Simulation summary

formula; space group; case; experiment; theory; remark; result
quartz (SiO₂); P3₂21; (0001) slab, slab thickness = 11.0 Å; SiO2 (amorphous): ionisation energy 9.4 eV; LDA; -; E_vac − E_VBM 8.64 eV
ZrO₂; P4₂/nmc; Nb_Zr, 12.5% Nb doping, -0.5% biaxial strain in the (001) plane; -; PBEsol; -; "lattice parameter along the a axis 3.569 Å; lattice constant c 5.156 Å; average bond length at the dopant site (4 nearest neighbors) 1.999 Å; per-atom volume change ΔV/V_0 -0.601 %"
Mo4S3Se5; P3m1; neutral S vacancy (site 3 of 3), 36-atom cell, from the pure elements; -; r2SCAN; doubtful: it includes the strain energy of another functional's geometry; energy of formation 3.23 eV
WSnS2Te2; Imm2; (110) surface, 16.1 Å film; -; revPBE; -; vacuum work function 4.67 eV
GaAl₃O₆; R3; Ga_Al (q = 0) (site 2 of 3), 40 atoms per supercell; GaAl3O6 (alloy, R-3c): band gap 7.88 eV (film, XPS energy-loss onset); HSE06@PBE; -; "calculated widest DOS gap near the Fermi level E_F 6.489 eV; calculated HOMO-LUMO energy gap ΔE_HL 6.489 eV"
TiMoN2; P3m1; -; -; PBE; -; "lattice parameter along the a axis 2.876 Å; lattice constant c 11.12 Å"
ThPd(001) slab; Pnma; slab thickness = 11.6 Å; -; r2SCAN; -; average DOS within approximately ±0.2 eV of the Fermi level 1.000 states/eV per atom
HfZr₃N₄; Pm3̄m; -; -; PBEsol; -; B_0 276 GPa
HfZrTi₂O₈; Pm; -; -; PBE; -; "average distance from Zr to its 6 nearest neighbors 2.099 Å; average distance from Hf to its 6 nearest neighbors 2.082 Å"
SnSiGe₂(112̄0) slab; P3m1; H-terminated 6.2 Å slab; -; PBE; doubtful: it includes the strain energy of another functional's geometry; surface energy referenced to the bulk and molecular H₂ 0.298 J m⁻²
LaCuAl₃; -; (100) surface slab, thickness ≈ 8 Å, Ni substituted for the outermost Cu; -; optB86b-vdW; -; vacuum work function 4.01 eV
bcc Ta; -; Oᵢ (q = 0), 32 atoms per supercell; -; r2SCAN; -; average DOS within approximately ±0.4 eV of the Fermi level 1.075 states/eV per atom